formula; space group; system; functional; remark; result; measured
SrAg2ZrTe4; Cmm2; -; PBE; -; "mass density 5.724 g/cc; avg. NN distance r_NN 2.840 Å; a-axis lattice constant 9.008 Å; unit-cell parameter b 10.31 Å; length of lattice vector c 5.654 Å; average Sr-site bond length (10 nearest neighbors) 3.484 Å"; -
ordered Hf0.5Ti0.5O2; P-4m2; -; PBE; without LO-TO splitting; maximum zone-center phonon frequency (no LO-TO splitting) 680 cm^-1; -
2H-barium cobaltite; -; under biaxial strain of -1% in the (0001) plane; PBE+rVV10L; -; "density of states within about 0.2 eV of the Fermi energy 0.482 states/eV per atom; near-E_F spin polarization -94.18 %; highest spin magnetic moment among all atomic sites 0.771 μ_B"; unstrained BaCoO3 (hexagonal, chains of face-sharing CoO6 octahedra, P63/mmc): ordered moment 0.53 μB (for Co, neutron powder diffraction)
Ga3ScAl2N6; P31m; -; GW (G₀W₀@PBE); -; calculated direct gap E_g,dir 3.947 eV; -
KMgScN2; P-4m2; under uniaxial strain of +2.4% in the [001] direction, other dimensions fixed; PET-OMAD-S+D3(BJ) (machine-learned potential); -; min. optical phonon freq. at Γ (imag. as negative) 46.90 cm^-1; -
ZrNCl; R-3m; at 1.5 GPa; PBE+D3(BJ); -; cell volume per atom 16.7 Å3/atom; ZrNCl (R-3m) at ambient pressure: volume 17.29 Å³/atom (diffraction)
Hf3NbO8; P-4m2; -1% biaxial strain in the (001) plane; PBE; -; calculated bandgap energy 0.00 eV; -
InTaN2F2; P-4m2; -; SevenNet-0 (machine-learned potential); -; min. optical phonon freq. at Γ (imag. as negative) -69.22 cm^-1; -
A15 V3Ge; -; cell parameters taken from V3Si; r2SCAN; -; magnetic moment per atom 0.13 μ_B/atom; -
Ag5CuSn2; Pmm2; -; PBEsol; doubtful: it includes the strain energy of another functional's geometry; formation energy 0.01 eV per atom; -
Pb2SbI; P4/mmm; -; PET-MAD-S 1.6 (machine-learned potential); without LO-TO splitting; maximum zone-center phonon frequency (no LO-TO splitting) 101 cm^-1; -
LiNbO3-type lithium tantalate; -; uniaxial strain ε = +0.75% along [11-20]; PBE; doubtful; hole effective mass (harmonic mean over directions) 2.178 m0; -
AgCuAs2Se2; Pmn2_1; -; PET-OMat-S (machine-learned potential); -; formation energy -0.08 eV per atom; -
rutile TiO2; P42/mnm; -3% biaxial strain in the (001) plane, other dimensions held; LDA; -; calculated direct gap E_g,dir 1.860 eV; unstrained TiO2 (rutile, P42/mnm): smallest direct gap 3.2 eV
AuCu5I6; P3m1; under biaxial strain of +2% in the (11-20) plane; MACE-MPA-0 (machine-learned potential); -; cell volume per atom 29.7 Å3/atom; -
Pd2Si (palladium silicide); P-62m; uniaxial strain ε = +2.4% along [1-100]; LDA (VWN); -; density of states within about 0.2 eV of the Fermi energy 0.212 states/eV per atom; -
LaTaN2O; Fmmm; under uniaxial strain of +2% in the [010] direction, other dimensions fixed; PBEsol; doubtful; hole effective mass (harmonic mean over directions) 0.299 m0; -
ZrSn2S3Se3; Cm; -; HSE06; -; calculated bandgap energy 1.08 eV; -
CaAg2GeO4; I-42m; uniaxial strain ε = +2.4% along [100]; PBEsol; doubtful: the gap is so narrow that the bands may be inverted; hole effective mass (harmonic mean over directions) 2.107 m0; -
La6CdInC2; P4/mmm; biaxially strained by +2.4% in the (110) plane, cell otherwise fixed; PBE; -; density of states within about 0.2 eV of the Fermi energy 0.956 states/eV per atom; -
Ge3SSe2; I4/mmm; -; HSE06@PBE; -; calculated bandgap energy 0.00 eV; -
ordered Cd0.25Zn0.75Se; P-43m; under biaxial strain of -0.8% in the (001) plane; Stillinger-Weber (force field); -; cell volume per atom 23.7 Å3/atom; -
Sn2GeSiO8; C2/m; -; PBEsol; -; hole effective mass (harmonic mean over directions) 1.474 m0; -
SrMgSe2; R-3m; under biaxial strain of -2.25% in the (0001) plane; PET-MAD-S 1.6 (machine-learned potential); -; "E(ε) − E(0) 8.800 meV per atom; half-trace of the in-plane stress tensor (compression negative) -2.569 GPa"; -